Computed values

At the r2SCAN+U level, Ca2Ni5O8 [C2/m] shows a ΔHf of -1.66 eV atom⁻¹.
According to r2SCAN meta-GGA, Pb2Pt [I4/mcm] has a net magnetization of 0.00 μB per atom.
According to r2SCAN meta-GGA, BaCaTc2O6 [P-62c] has a V/N of 13.1 Å^3/atom.
According to LAK, Ba3Cs4Mg10P10 [R-3m] has a theoretical density of 3.21 g cm⁻³ and an energy relative to competing phases of 70 meV per atom.
At the HSEsol level, Au2NaP [P4/nmm] shows a theoretical density of 8.88 g cm⁻³ and an energy relative to competing phases of -33 meV per atom.
Measurements on LaSn3 (Pm-3m) find a volume of 27.17 Å³/atom (diffraction). At the DFT (PBE) level, L12 LaSn3 [Pm-3m] shows a V/N of 28.0 Å^3/atom.
At the r2SCAN+rVV10 level, LaNd2O12Ta3 [Cmc21] shows a V/N of 13.3 Å^3/atom.
At the DFT (PBE) level, GdSiZn [P-6m2] shows a theoretical density of 6.86 g cm⁻³, an energy relative to competing phases of 7 meV per atom, a cohesive energy per atom of 3.75 eV atom⁻¹ and a DOS at EF of 0.49 per eV per atom.
At the r2SCAN meta-GGA level, LuO8Rb5 [I-4] shows a theoretical energy band gap of 2.91 eV.
At the r2SCAN+rVV10 level, yavapaiite-type BaMoO8P2 shows a theoretical density of 4.22 g cm⁻³, an energy relative to competing phases of -7 meV per atom and a cohesive energy per atom of 5.81 eV atom⁻¹.
At the HSE06 hybrid DFT level, AuCl10Cs4Sb [Cmmm] shows a theoretical direct band gap of 0.57 eV.
At the DFT (PBE) level, BaAuTl3 [I4mm] shows a V/N of 31.7 Å^3/atom.
According to r2SCAN+U, Ni3O9Sr4 [Imm2] has a ΔHf of -2.06 eV atom⁻¹.
According to DFT (PBE), RbPdCrF6 [F-43m] has a largest atom-resolved magnetic moment of 2.37 Bohr magnetons, a μ0M of 0.39 T, a Fermi-level spin polarization magnitude of 35 % and a FM stabilisation energy against the most favourable competing order of 21 meV per magnetic atom.
At the DFT (PBE) level, Ta2Te [P4/nmm] shows a net magnetization of 0.00 μB per atom.
In experiments on K2AlF5 (K2AlF5-2, orthorhombic Pbcn), the density is 2.959 g/cm³ (single crystal, 293 K, X-ray density, single-crystal X-ray diffraction). At the r2SCAN+rVV10 level, K2AlF5 [P4/mmm] shows a theoretical density of 2.65 g cm⁻³, an energy relative to competing phases of 22 meV per atom and a cohesive energy per atom of 4.81 eV atom⁻¹.